crystal	space group	case	functional	remark	result	expt.
Cu-Pd-In compound CuPd₄In	Cmmm	-	r2SCAN+rVV10	-	volume per atom 14.9 A^3/atom	-
Ru-Pt-Al compound RuPtAl₂	Fmm2	-	r2SCAN	-	calculated bandgap energy 0.00 eV	-
Ca₆Cd₂N (calcium cadmium nitride)	Fm3̄m	-	r2SCAN+rVV10	doubtful: it includes the strain energy of another functional's geometry	ΔE_f -0.49 eV/atom	-
C₂H₅PO₂	P1	at 4 gigapascals	DSH	-	calculated direct gap E_g,dir 8.198 eV	-
AuInGeS4	I-4	-	r2SCAN	-	volume per atom 24.1 A^3/atom	-
Au-Ag-In compound Au₄Ag₂In₃	C2/m	-	PET-OMAD-S (machine-learned potential)	-	lowest zone-center optical phonon frequency (negative if imaginary) 30.98 cm-1	-
Rb₂K₂MgP₂ (rubidium potassium magnesium phosphide)	R3̄m	-	PET-OMat-S (machine-learned potential)	without LO-TO splitting	highest Γ-point phonon frequency 458 cm-1	-
InGa4Al2Sb7	R3m	-1.5% biaxial strain in the (0001) plane	r2SCAN	-	strain-induced change in total energy 5.185 meV atom⁻¹; mean in-plane normal stress in the tension-positive convention -1.851 GPa	-
FeSbO₄	I4₁md	-2.4% biaxial strain parallel to (001)	PET-OMat-S (machine-learned potential)	-	strain-induced change in total energy 12.61 meV atom⁻¹; mean in-plane normal stress in the tension-positive convention -7.632 GPa	-
AlGaSe₃ (aluminum gallium selenide)	Pmm2	-	HSE06	-	average electron effective mass 0.21 mₑ	-
Ti-Rh-Au-Sn compound TiRhAuSn	F4̄3m	-	HSE06	-	lowest zone-center optical phonon frequency (negative if imaginary) 51.09 cm-1	-
Co2B	I4/mcm	-	HSE12s	doubtful: the cell isn't fully relaxed	volume per atom 9.3 A^3/atom	volume 8.85 Å³/atom (diffraction)
Y2TiFe3Ge4	C222	-	vdW-DF2	-	density of states within about 0.2 eV of the Fermi energy 0.775 states/eV per atom; spin polarisation of the electronic states near the Fermi level -35.34 %; highest spin moment of any atom 1.827 μB	-
Sr2Fe2BiAsN	Cm	-	HSE06	-	magnetic moment per atom 0.02 μB per atom	-
CaAu4In2	I4/mmm	on the lattice of CaAu4Ag2	WC	-	density of states within about 0.2 eV of the Fermi energy 0.319 states/eV per atom	-
Sr₂LaWO₆ (strontium lanthanum tungsten oxide)	C2/m	-1% biaxial strain parallel to (001)	PBEsol	-	density of states within about 0.2 eV of the Fermi energy 0.416 states/eV per atom; strain-induced change in total energy 1.488 meV atom⁻¹; mean in-plane normal stress in the tension-positive convention -1.532 GPa	-